First-principles data

Pd7Au5 (C2/m)
functional: r2SCAN meta-GGA
unscreened plasma energy of free electrons: 4.82 eV
least unscreened plasma energy over polarisations: 3.85 eV
lowest plasmon: 23.03 eV
plasmonic quality −ε1/ε2 at 633 nm: 0.44
sunlight absorbed by an opaque piece: 34 %
daylight through a 10 nm film: 25 %

Tl2VHCl6 (P2_1/c)
functional: r²SCAN+U+rVV10
electron density of states mass: 7.0 m_e
effective density of conduction states at 300 K: 4.6e+20 per cm³
distance to the next conduction band of its spin: 0.00 eV
distance to the conduction bottom of the other spin: 1.21 eV
hole mass: 3.7 m_e
hole density of states mass: 3.4 m_e

fresnoite-type barium titanium germanate (P4bm)
functional: r2SCAN meta-GGA
density: 4.80 g/cm³
experiment: density = 4.89 g/cm³ (fresnoite type, powder, X-ray)

PtCrO4 (I41md)
functional: r2SCAN meta-GGA
mean spins with what they induce (Cr): 2 μB

CaPt2Si (Pnma)
functional: r2SCAN meta-GGA
electrons per atom (filled shells, Pt 5d): 9.2
band centre from the Fermi level (filled shells, Pt 5d): -3.46 eV
electrons per atom (filled shells, Si 3p): 3.1
band centre from the Fermi level (filled shells, Si 3p): -4.07 eV

Ca2LaInO (P4/mmm)
functional: r2SCAN meta-GGA
states at the Fermi level: 0.14 per eV per atom

La2Ni4PtSb3 (P-4m2)
functional: r2SCAN meta-GGA
width of hyperbolic range: 0.00 eV
mean interband ε2 from 800 to 2500 nm: 28

MgRu2Zn (P4mm)
functional: r2SCAN meta-GGA
mean Bader basin volume (Mg): 5.5 Å³
mean Bader basin volume (Ru): 18.1 Å³
mean Bader basin volume (Zn): 16.2 Å³

C5H5N6NaO (P21/c)
functional: r²SCAN+rVV10
electrons per atom (filled shells, H 1s): 0.6
band centre from the valence band top (filled shells, H 1s): -5.87 eV

ErRh2Si2 (I4/mmm)
functional: r2SCAN meta-GGA
remark: metallic, and in good metals electrons carry most of the heat
electronic thermal conductivity by Wiedemann Franz at 300 K: 40 W/(m K)
bulk over shear modulus: 1.78
longitudinal sound speed: 5.79 km/s
transverse sound speed: 3.29 km/s
mean sound speed: 3.65 km/s
Debye temperature: 432 K
minimum lattice thermal conductivity: 1.1 W/(m K)

full-Heusler Ni2HfSn (Fm-3m)
functional: r2SCAN meta-GGA
volume: 15.1 Å³/atom
experiment: volume = 15.19 Å³/atom (diffraction)

C14H18Br2N2O2 (P21/c)
functional: r²SCAN+rVV10
volume: 10.1 Å³/atom

KCo2Cr3S8 (C2/m)
functional: r2SCAN meta-GGA
energy of formation: -0.92 eV/atom

CaPb2O2Br2 (C2/m)
functional: HSE06 hybrid DFT
computed least direct gap: 3.42 eV
computed band gap with spin-orbit coupling: 3.24 eV
computed least direct gap with spin-orbit coupling: 3.27 eV

Ti2PtAl (F-43m)
functional: r2SCAN meta-GGA
absorption of a small sphere in water (400 to 700 nm): 8.4 μm²/μm³
absorption of a small sphere in water (700 to 1350 nm): 2.6 μm²/μm³

Sc5Hf3N8 (R-3m)
functional: r2SCAN meta-GGA
states at the Fermi level: 0.20 per eV per atom